Simulation summary

Compound	Space group	System	Method	Remark	Result	experimental value
CeFe4Ni8	I4/mmm	-	DFT-r2SCAN	-	enthalpy of formation -0.16 eV per atom	-
EuCd	Pm-3m	-	DFT-r2SCAN	-	enthalpy of formation -0.40 eV per atom	-
KBa2GaSe4	I-42m	-	r2SCAN+rVV10	-	ρ_calc 4.94 g/cc; signed distance to the hull of all other phases (positive above) 78 meV per atom; energy of cohesion 4.09 eV per atom	-
La2CBr2	Ibam	-	DFT-PBE	-	volume per atom 29.7 A^3/atom	-
LiMnO2	P21/c	-	r2SCAN+U	-	maximum local moment m_max 3.31 Bohr magnetons; saturation magnetization 0.00 T; energetic preference for ferromagnetism over the lowest-lying alternative ordering -22.3 meV per magnetic atom	LiMnO2 (Pmmn): ordered moment 3.69 μB (for Mn, 11 K, neutron powder diffraction)
HgGaCl4	C2/m	-	DFT-HSE06	-	computed bandgap energy 3.76 eV	-
SrAgBi	P63/mmc	-	r2SCAN+rVV10	-	enthalpy of formation -0.71 eV per atom	-
Co2Mn3TiO8	C2/m	-	DFT-r2SCAN	-	maximum local moment m_max 3.92 Bohr magnetons; saturation magnetization 0.54 T; absolute value of the spin polarization at EF 100 %; energetic preference for ferromagnetism over the lowest-lying alternative ordering -107 meV per magnetic atom	-
YAuAl	Pnma	-	DFT-r2SCAN	-	computed bandgap energy 0.00 eV	-
Li7Mo8O16	Cm	-	r2SCAN+U	the magnetic order is undecided	net spin moment 0.03 μB/atom	-
V2WGaB5	P-6m2	-	DFT-PBE	-	ρ_calc 7.91 g/cc; signed distance to the hull of all other phases (positive above) 23 meV per atom; energy of cohesion 6.45 eV per atom; electronic density of states at the Fermi level N(EF) 0.41 per eV per atom	-
Zr2Ti3GaSn3	P63/mcm	-	DFT-r2SCAN	-	net spin moment 0.00 μB/atom	-
LaCu2In	Fm-3m	-	DFT-PBE	-	ρ_calc 7.69 g/cc; signed distance to the hull of all other phases (positive above) 45 meV per atom; energy of cohesion 3.68 eV per atom; electronic density of states at the Fermi level N(EF) 0.40 per eV per atom	-
TlOF	Pnma	-	DFT-r2SCAN	-	ρ_calc 10.63 g/cc; energy of cohesion 3.32 eV per atom	TlOF (cubic, I213): density 9.9 g/cm³
CaAlSiH	P3m1	-	DFT-r2SCAN	-	enthalpy of formation -0.47 eV per atom	-
LiCu3HfSe4	P-43m	-	DFT-HSE06	-	volume per atom 22.2 A^3/atom	-
Ca6Sn2As	P-62m	-	DFT-HSE06	-	computed bandgap energy 0.00 eV	-
Mg2TeSe	Cmmm	-	HSE06+D3	-	enthalpy of formation -1.14 eV per atom	-
N2H3I3	P21/m	-	r2SCAN+D4	-	volume per atom 20.7 A^3/atom	-
BaRu2Ge2	P6222	-	DFT-r2SCAN	-	volume per atom 21.6 A^3/atom	-
Cs3Fe2Cl7F2	C2	-	r2SCAN+U+rVV10	-	computed Eg (direct) 2.46 eV	-
Ta2CCl2	R-3m	no spin	r2SCAN+rVV10	-	ρ_calc 9.40 g/cc; energy of cohesion 6.46 eV per atom; electronic density of states at the Fermi level N(EF) 0.25 per eV per atom	-
BaRhP	P213	-	r2SCAN+rVV10	-	net spin moment 0.00 μB/atom	-
shortite Na2Ca2(CO3)3	-	-	DFT-PBE	-	volume per atom 12.6 A^3/atom	volume 12.12 Å³/atom (diffraction)
Cs2Ba4I9	P-1	-	r2SCAN+rVV10	-	enthalpy of formation -1.93 eV per atom	-
Lu4Os7Ge6	Im-3m	-	DFT-PBE	-	net spin moment 0.00 μB/atom	-
BaAuTeF	P4/nmm	-	r2SCAN+rVV10	-	enthalpy of formation -2.09 eV per atom	-
LaIrIn5	P4/mmm	spin polarization neglected	DFT-r2SCAN	-	volume per atom 24.2 A^3/atom	-
Y3Au2HgIn3	P-62m	-	DFT-r2SCAN	-	bulk modulus K 86 GPa	-
Zr5Pb3P	P63/mcm	-	DFT-r2SCAN	-	enthalpy of formation -0.72 eV per atom	-
SbBr2F	Cm	-	r2SCAN+D4	-	enthalpy of formation -1.26 eV per atom	-
VFe2B2	Cmmm	-	DFT-r2SCAN	-	net spin moment 0.00 μB/atom	-